hexagonal vanadium monoselenide in P6$_{3}$/mmc (+2% uniaxial strain along [0001], other dimensions held) was studied in DFT (r2SCAN) (remark: not the ground state), where its calculated VBM–CBM gap equals 0.17 eV.

rhombohedral YRhH$_{6}$ in R-3m (on the lattice of LaRhH6) was studied in hybrid DFT (HSE06), where its calculated VBM–CBM gap equals 2.21 eV.

Within DFT (r2SCAN), hexagonal InGaO$_{3}$ (+1.5% shear strain between [0001] and [11-20]) (remark: without LO-TO splitting) is found to have a highest-frequency Γ mode without LO–TO splitting of 674 cm^-1.

Within AM05, SnS2 in Pbcn is found to have a calculated VBM–CBM gap of 0.00 eV. In the lab, SnS2 (2H, P-3m1) shows a band gap of 2.2 eV (indirect).

Within MS-PBEl, TaWMoAs3 in R3 is found to have a DOS near E$_{F}$ (about ±0.2 eV) of 0.571 states/eV per atom.

Within r2SCAN+D3(BJ), zinc-blende ZnSe in F-43m (at 2 GPa) is found to have a static dielectric constant of 8.9. Measurements on ZnSe (zincblende, F-43m) at ambient pressure find a static permittivity of 9.2.

tetragonal CsRbBr$_{2}$F$_{2}$ in I4mm (at 3 GPa) was studied in DFT (r2SCAN) (remark: without LO-TO splitting), where its highest-frequency Γ mode without LO–TO splitting equals 304 cm^-1.

Within GFN1-xTB (tight binding), hexagonal-diamond germanium in P6$_{3}$/mmc (+2% uniaxial strain along [1-100]) is found to have a lowest Γ-point phonon frequency excluding acoustic modes (imaginary reported as negative) of 49.34 cm^-1.

cubic Lu$_{2}$B in Fm-3m was studied in PBEsol+U (remark: without LO-TO splitting), where its highest-frequency Γ mode without LO–TO splitting equals 368 cm^-1.

Within DFT-PBEsol, hexagonal Cs$_{2}$CdZnP$_{2}$ in P-6m2 is found to have a compression modulus of 35 GPa.

cubic MnGa$_{4}$ in Im-3m (+1% biaxial strain in the (111) plane) was studied in hybrid DFT (HSE06), where its DOS near E$_{F}$ (about ±0.4 eV) equals 0.246 states/eV per atom, its max. atomic spin moment m$_{s}$ equals 3.075 μB, its strain energy E$_{s}$ equals 1.815 meV per atom and its mean biaxial stress (tension positive) equals 1.585 GPa. In the lab, unstrained MnGa4 (cubic PtHg4 type, Im-3m) shows an ordered moment of 0.8 μB (for Mn, 1.5 K, neutron powder diffraction).

Within RPA@r2SCAN, tetragonal Ag$_{4}$BC in P4/mmm (remark: doubtful: the cell and its end members may not have kept one structure) is found to have a mixing enthalpy with respect to Fm-3m Ag$_{2}$B and Fm-3m Ag$_{2}$C of -2.494 meV per atom.

tetragonal Hf$_{3}$Rh$_{2}$Cu in P4/mmm (on the lattice of Hf3Co2Cu) was studied in LAK, where its DOS near E$_{F}$ (about ±0.2 eV) equals 0.718 states/eV per atom.

Within DFT (r2SCAN), monoclinic SrGe$_{4}$O$_{9}$ in C2 is found to have a density of 4.939 g cm⁻³, an average nearest-neighbor distance ⟨d$_{NN}$⟩ of 1.814 angstrom, a length of lattice vector a of 7.298 angstrom, a b lattice parameter of 11.42 angstrom, a c of 4.662 angstrom and a conventional-cell β of 115.4 °.

trigonal NbMo$_{3}$Se$_{7}$Te in P3m1 (at 4.5 GPa) was studied in HSE06+D3(BJ), where its DOS near E$_{F}$ (about ±0.4 eV) equals 0.190 states/eV per atom.

Within DFT-PBEsol, ZrCo2P2 in P-3m1 is found to have a lowest Γ-point phonon frequency excluding acoustic modes (imaginary reported as negative) of 174.4 cm^-1, a basal-plane resistivity due to electron-phonon scattering at 300 K of 37.93 μΩ cm, an e-ph resistivity at 300 K (I ∥ c) of 30.36 μΩ cm, a λ$_{ep}$ of 0.533 and a mean free path of electrons at 300 K of 3.279 nm.

Within PET-MAD-S 1.6 (machine-learned potential), trigonal TlScCdF$_{6}$ in P312 is found to have a compression modulus of 32 GPa.

Within rVV10, CrGaS3 in Cmc21 is found to have a calculated VBM–CBM gap of 1.07 eV.

Within r2SCAN+D4, cubic LaInF$_{6}$ in Fm-3m is found to have a CBM effective mass of 0.78 m0.

trigonal GaAl$_{3}$As$_{2}$Bi$_{2}$ in P3m1 was studied in PET-MAD-S 1.6 (machine-learned potential), where its compression modulus equals 53 GPa.

orthorhombic Zr$_{3}$Pd$_{4}$Bi$_{3}$As in I222 was studied in GW (G₀W₀@r2SCAN), where its calculated VBM–CBM gap equals 0.62 eV.

Within DFT (LDA), rhombohedral ReAgF$_{6}$ in R-3 is found to have a net magnetic moment μ of 0.25 Bohr magnetons per atom.

In2GaTe3 in P-3m1 (+2% biaxial strain in the (0001) plane, other dimensions held) was studied in DFT (r2SCAN), where its basal-plane resistivity due to electron-phonon scattering at 300 K equals 56.35 μΩ cm, its e-ph resistivity at 300 K (I ∥ c) equals 52.42 μΩ cm, its λ$_{ep}$ equals 0.905 and its mean free path of electrons at 300 K equals 3.505 nm.

Within hybrid DFT (HSE06), ZrMoZn4 in F-43m (-0.5% biaxial strain in the (111) plane) is found to have an atomic volume of 15.1 Å^3/atom.

orthorhombic Sc$_{3}$Ru$_{2}$Cu in Cmmm was studied in DFT-PBEsol (remark: without LO-TO splitting), where its highest-frequency Γ mode without LO–TO splitting equals 266 cm^-1.

tetragonal TiNbWAl in I4/mmm was studied in DFT-PBEsol, where its heat of formation equals -0.22 eV per atom.

Within DFT-PBEsol, MgZn2S3 in P-3m1 is found to have a heat of formation of -0.85 eV per atom.

monoclinic Ba$_{2}$MgIn$_{3}$ in Cm (+0.75% biaxial strain in the (001) plane) was studied in HISS, where its atomic volume equals 33.3 Å^3/atom.

Within DFT-PBEsol, Mg3GeTe4 in I-42m is found to have a static dielectric constant of 10.7.

Within hybrid DFT (HSE06), stannite CCdTS (at 3 GPa) is found to have a calculated VBM–CBM gap of 1.26 eV. As measured, Cu2CdSnS4 (tetragonal, I-42m) at ambient pressure has a band gap of 1.38 eV.

tetragonal Ti$_{4}$IrAg in P4/mmm was studied in DFT (LDA), where its heat of formation equals -0.41 eV per atom.

Within rev-vdW-DF2, orthorhombic Mo$_{2}$Ru in Cmme is found to have a DOS near E$_{F}$ (about ±0.2 eV) of 1.073 states/eV per atom.